| Compound | Space group | experiment | Theory | Remark | Cell volume per atom [Å³ per atom] |
|---|---|---|---|---|---|
| AuBaScTe3 | P2_1/m | - | PET-OMAD-S (machine-learned potential) | - | 30 |
| CdO | Pm-3n | CdO (Fm-3m): volume 12.95 Å³/atom (diffraction) | PBEsol | - | 20 |
| vacancy-ordered double perovskite Cl6Cs2Zr | - | volume 31.31 Å³/atom (diffraction) | PBEsol | - | 31 |
| CuNi2PtRu4 | P4mm | - | r²SCAN | - | 13 |
| ordered Si0.5Ge0.5O2 | I-4 | - | rigid-ion Morse (force field) | doubtful | 19 |
| CrMg3N4 | C2/m | - | PBEsol | - | 12 |
| NiRh4 | Immm | - | r²SCAN | - | 13 |
| Ga2Te5 | C2/m | - | PET-OMAD-S+D3(BJ) (machine-learned potential) | - | 28 |
| CaPtSi | P2_13 | - | r²SCAN | - | 21 |
| Ag4Al5 | P-1 | - | PBEsol | - | 16 |
| CaLa2O6Zr | P2_1/c | - | r²SCAN | - | 15 |
| AgInOS | P2/m | - | PBEsol | - | 17 |
| Sr2PdAuZn2 | Pmc21 | - | r2SCAN+D3(BJ) | - | 22 |
| Cd2OS | Pmmn | - | PBEsol | - | 17 |
| Be3Se2S | C2/m | - | HSE06+D3 | - | 18 |
| monoclinic wolframite-type CuO4W | P2/c | CuO4W (P-1): volume 11.10 Å³/atom (diffraction) | r²SCAN | not the ground state | 11 |
| FeCo5Ga6 | Immm | - | r²SCAN | - | 12 |
| Ga3SiCP2N | Pm | - | PET-OMat-S (machine-learned potential) | - | 15 |
| FePbSn | Ima2 | - | r²SCAN | - | 21 |
| Br5Cs2FRe | I4mm | - | PBEsol | not the ground state | 33 |
| AsLaNZn | P6_3mc | - | r²SCAN | - | 21 |
| Ge5SSe5Sn | Pm | - | SCAN+rVV10 | - | 23 |
| AuCdZr2 | P2_1/m | - | r²SCAN | - | 21 |
| ordered GaGeTe0.75S0.25 | Pm | - | rev-vdW-DF2 | - | 27 |